Calculated properties

AuAg2Sb2 (P-3m1, No. 164), at 2 GPa by revPBE+D3(BJ) => DOS within ~0.2 eV of E_F 0.373 states/eV per atom
AlVTe4 (P-6m2, No. 187) by DFT (LDA) (remark: doubtful: it includes the strain energy of another functional's geometry) => E_form -0.18 eV atom⁻¹
fluorite-type Al2Cu, at 20 GPa by PBE+D3 (remark: without LO-TO splitting) => ω_max(Γ) 372 cm^-1
V2Se3S, two-dimensional structure by DFT-PBE => DOS within ~0.2 eV of E_F 0.473 states/eV per atom, DOS spin polarization near E_F -12.29 %, highest spin magnetic moment among all atomic sites 0.808 μ_B
rhombohedral BiFeO3 (R3c), -1% uniaxial strain along [11-20] by DFT-PBE (remark: not the ground state) => total magnetic moment per atom 0.78 μB per atom; vs expt.: BiFeO3 (perovskite): saturation moment per atom = 0.01 μB (in a saturating field, 5 K, weak ferromagnetism of canted antiferromagnet, epitaxial film, SQUID magnetometry)
LaSc4InN6 (C2/m, No. 12) by DFT-PBEsol => mean bond length between the La site and its 6 nearest neighbours 2.455 Å
TaNbAs2O10 (Pm, No. 6) by DFT (r2SCAN) => computed E_g (direct) 1.138 eV
TaSi3C4 (P3m1, No. 156) by GFN1-xTB (tight binding) => DOS within ~0.4 eV of E_F 0.310 states/eV per atom
wurtzite MgTe (P63mc, No. 186), started as wurtzite by GLLB-SC => computed E_g (direct) 4.430 eV; vs expt.: band gap = 3.49 eV (β, wurtzite, direct)
Ga3AlSb4 (R3m, No. 160) by DFT (LDA) => V/N 28.1 Å^3/atom
HfZrCl4F4 (P2, No. 3) by PBE+D3(BJ) (remark: without LO-TO splitting) => ω_max(Γ) 662 cm^-1
ZnIn2Se4 (Ama2, No. 40) by PET-OMAD-S+D3(BJ) (machine-learned potential) => compression modulus 40 GPa
ScNbNi2 (Pm), -2.4% uniaxial strain along [100] by DFT-PBEsol => longest Sc–X distance (X = first-shell neighbor) 2.657 Å, average transverse strain 0.785 %
SbI3 (P63, No. 173) by DFT (LDA) (remark: doubtful) => computed bandgap energy 0.97 eV; vs expt.: SbI3 (R-3): band gap = 2.3 eV
Y3Si6N11 (P4bm, No. 100), +1% uniaxial strain along [001] by DFT-PBE => length of lattice vector a 9.946 Å, c-axis length 4.937 Å, calculated density 4.007 g cm⁻³, mean nearest-neighbor separation 1.824 Å, distance from nitrogen to the closest atom in its first coordination shell 1.687 Å, longest N–X distance (X = first-shell neighbor) 1.774 Å
CdZnCl4 (I-4, No. 82) by PET-MAD-S 1.6 (machine-learned potential) => compression modulus 7 GPa
GeSi3O8 (Cmmm, No. 65), +1.6% biaxial strain in the (001) plane by DFT-PBEsol => longest Si–X distance (X = first-shell neighbor) 1.888 Å, lattice strain Δd/d_0 of the (001) planes -0.819 %
GaAlAsSb (R3m, No. 160), +2% uniaxial strain along [0001], other dimensions held by HSE06@PBE => computed bandgap energy 0.90 eV
Rh2Co3Cu3Al8 (Pmm2, No. 25), +1.12% shear strain between [100] and [010] by PET-OMat-S (machine-learned potential) => strain energy per atom 0.540 meV per atom, σ_shear 1.203 GPa
L10 PtZn (P4/mmm, No. 123) by DFT-PBE => DOS within ~0.2 eV of E_F 0.214 states/eV per atom, Fermi-surface average of v_F 11.73 10⁵ m/s
ilmenite NaBiO3 (R-3) by SCAN => computed E_g (direct) 1.472 eV
AlGaNSb (Pc) by DFT-PBE => mean bond length between the Sb site and its 4 nearest neighbours 2.870 Å
Mg2Cd4S3Se3 (P3m1, No. 156), at 6 GPa by DFT (LDA) => hole conductivity effective mass (directional harmonic mean) 0.365 m_0
NaFeTiF6 (P321, No. 150) by DFT (r2SCAN) => total magnetic moment per atom 0.26 μB per atom
Na3SbSeS3 (R3m), -2.25% biaxial strain in the (0001) plane by HSE06@PBE => computed bandgap energy 2.79 eV
ZrCl4 (P2/c, No. 13), at 6 GPa by DFT (LDA) => computed bandgap energy 2.87 eV
rutile SnO2, +2.4% biaxial strain in the (110) plane by DFT-PBE => length of lattice vector a 4.871 Å, c-axis length 3.320 Å, calculated density 6.357 g cm⁻³, mean nearest-neighbor separation 2.108 Å, distance from oxygen to the closest atom in its first coordination shell 2.087 Å, longest O–X distance (X = first-shell neighbor) 2.151 Å; vs expt.: unstrained SnO2 (cassiterite, P42/mnm): density = 6.8 g/cm³ (natural mineral, specific gravity); unstrained SnO2 (rutile type, P42/mnm): a = 4.72, c = 3.16 Å
Li2RhAl (F-43m, No. 216) by DFT-PBEsol => DOS within ~0.2 eV of E_F 0.328 states/eV per atom, Fermi-surface average of v_F 7.884 10⁵ m/s, Drude ħω_p (rms average over x, y and z) 6.567 eV, direction-averaged ρλ 9.526 10⁻¹⁶ Ω m²
In2Ga2PSb3 (Amm2, No. 38), +0.8% biaxial strain in the (001) plane by PBE+D3 => strain energy per atom 0.700 meV per atom, mean biaxial stress (tension positive) 0.558 GPa
LaAlO3 (I4/mcm) by DFT-PBEsol => V/N 10.8 Å^3/atom; vs expt.: LaAlO3 (Pm-3m): volume = 11.08 Å³/atom (diffraction)
L10 FeNi, -3% uniaxial strain along [110] by EAM (force field) (remark: without LO-TO splitting) => ω_max(Γ) 493 cm^-1
ZrTi3Si3Ge (Pm), +1.6% biaxial strain in the (001) plane by DFT-PBEsol => DOS within ~0.2 eV of E_F 0.299 states/eV per atom, strain energy per atom 6.482 meV per atom, mean biaxial stress (tension positive) 4.192 GPa